Computed values

r²SCAN predicts that InGa2As3 [P6_3mc] has a shear modulus (Hill average) of 38.37 GPa, a Young's modulus (Hill average) of 96.26 GPa, an elastic constant C11 of 119.2 GPa, an elastic constant C12 of 42.02 GPa and an elastic constant C13 of 29.57 GPa. revPBE gives ScB5N6 [Amm2] (remark: doubtful) a hole mass (harmonic mean over directions) of 1.328 m_e. GGA-PBEsol predicts that LaBiAl2O6 [P4/mmm] (on the lattice of LaYAl2O6) has a calculated band gap of 3.1 eV. GGA-PBE predicts that Mg2Ga2O5 [P2_1/m] has a mean electron mass of 0.33 m_e. GGA-PBE gives rock-salt TiN [Fm-3m] (-1% uniaxial strain along [110]) a density of states within about 0.2 eV of the Fermi level of 0.426 states/eV per atom, a mean Fermi velocity of 6.975 10⁵ m/s, an energy relative to the unstrained cell of 1.393 meV/atom and a uniaxial stress, positive in tension of -4.481 GPa. HSE06@PBE gives BaSrHf2O6 [P4/mmm] (+0.75% biaxial strain in the (001) plane) a calculated band gap of 5.4 eV. GGA-PBEsol gives PbCo2TiO6 [R3] a density of 7.380 g/cm³, a mean distance to the nearest neighbour of 1.957 Å, a lattice constant a of 5.146 Å, a lattice constant c of 13.80 Å and a mean distance from the Co site to its 6 nearest neighbours of 1.978 Å. vdW-DF-cx predicts that Hf2ZrS6 [R-3] (+2% biaxial strain in the (0001) plane) has a volume of 22 Å³/atom. r²SCAN gives Hf3Al3C5 [P6_3/mmc] (-1% biaxial strain in the (10-10) plane) a lattice constant c of 27.08 Å, a density of 8.769 g/cm³, a mean distance to the nearest neighbour of 2.110 Å, a shortest distance from C to its first shell of neighbours of 1.908 Å, a longest distance from C to its first shell of neighbours of 2.348 Å and a strain normal to the (10-10) plane of 0.480 %. GGA-PBE predicts that SiGe [R-3m] (+2% biaxial strain in the (10-10) plane) has a volume of 23 Å³/atom. PBEsol+D3(BJ) predicts that 4H-SiC [P63mc] has a volume of 10 Å³/atom. Measurements on SiC (24-layer polytype, R3m) find a volume of 10.37 Å³/atom (diffraction). GGA-PBE gives ZrVN2 [P-6m2] a density of states within about 0.2 eV of the Fermi level of 0.515 states/eV per atom and a mean Fermi velocity of 2.951 10⁵ m/s. GGA-PBE predicts that cubic SrF2 [Fm-3m] has a static permittivity of 8. As measured, it has a static permittivity of 6.5 (fluorite, 298 K). LDA+SOC predicts that ZrIrSi2 [Pmc21] (remark: doubtful: the average over energy may be far from the value at the Fermi level itself, and can even change the other way) has a density of states within about 0.2 eV of the Fermi level of 0.526 states/eV per atom. EAM (force field) gives Cu [I4/mmm] an energy relative to the P63/mmc structure of 40.95 meV/atom. GGA-PBEsol gives GeSi9 [I-4m2] (-1.6% uniaxial strain along [100]) (remark: doubtful: the gap is so narrow that the bands may be inverted) a mean electron mass of 0.26 m_e. HSE06@PBE gives open-framework Si (Si24) (at 8 GPa) (remark: doubtful: the step to a band edge, which was taken from another method's bands, may not hold here) a calculated band gap of 0.9 eV. As measured, Si (Si24, Cmcm) at ambient pressure has a band gap of 1.35 eV (quasi-direct). GGA-PBEsol predicts that Cs3ZnCl5 [I4/mcm] has a volume of 33 Å³/atom. Experimentally, it has a volume of 34.39 Å³/atom (292 K, diffraction). GGA-PBEsol gives Tl3AsSe2S [Cm] a hole mass (harmonic mean over directions) of 0.440 m_e. GGA-PBE gives NaLaRu2O6 [Amm2] (+3% biaxial strain in the (001) plane) a density of states within about 0.2 eV of the Fermi level of 0.551 states/eV per atom, a spin polarisation near the Fermi level of -0.36 %, a largest spin moment on one atom of 0.467 μB, an energy relative to the unstrained cell of 19.95 meV/atom and a mean in-plane stress, positive in tension of 8.890 GPa. HSE06@PBE predicts that Mg2ZnTe3 [I-4m2] has a calculated band gap of 2.6 eV. GGA-PBEsol gives ScN [P6_3mc] (on the lattice of InN) a mean distance to the nearest neighbour of 2.142 Å and a mean distance from the Sc site to its 4 nearest neighbours of 2.155 Å. HSEsol predicts that SrC2-II has a calculated band gap of 3.5 eV. PET-OMat-S (machine-learned potential) predicts that MnCoPt4Al2 [R-3m] has a lowest optical phonon at the zone centre (negative if imaginary) of 31.03 cm⁻¹. SevenNet-0 (machine-learned potential) predicts that SnSi3O8 [C2] has a lowest optical phonon at the zone centre (negative if imaginary) of 67.14 cm⁻¹. PET-MAD-S 1.6 (machine-learned potential) predicts that Ba3SrTa2O9 [P-3m1] (-0.8% biaxial strain in the (11-20) plane) has a volume of 15 Å³/atom. In experiments on unstrained Ba3SrTa2O9 (P63/mmc), the volume is 16.34 Å³/atom (diffraction). r2SCAN+rVV10 predicts that GeSi4C5 [R3m] has a density of states within about 0.2 eV of the Fermi level of 0.157 states/eV per atom. TPSS gives MnNbO4 [I-4m2] (remark: doubtful: it includes the strain energy of another functional's geometry) an energy of formation of -2.1 eV/atom. MACE-MPA-0 (machine-learned potential) gives Ba2GeMoO6 [P4/mmm] a shear modulus (Hill average) of 73.78 GPa, a Young's modulus (Hill average) of 187.3 GPa, an elastic constant C11 of 205.5 GPa, an elastic constant C12 of 94.17 GPa, an elastic constant C13 of 94.59 GPa and an elastic constant C33 of 241.5 GPa. GW (G0W0 from PBE) gives vacancy-ordered double perovskite Cs2TiCl6 a calculated band gap of 5.0 eV. As measured, Cs2TiCl6 (Fm-3m) has an optical gap of 2.54 eV (film, optical absorption onset). r2SCAN+rVV10 gives InAlO3 [P6_3/mmc] (on the lattice of InGaO3) a calculated band gap of 2.2 eV. r²SCAN gives In4Ga4Se6TeS [Amm2] a density of states within about 0.4 eV of the Fermi level of 0.038 states/eV per atom.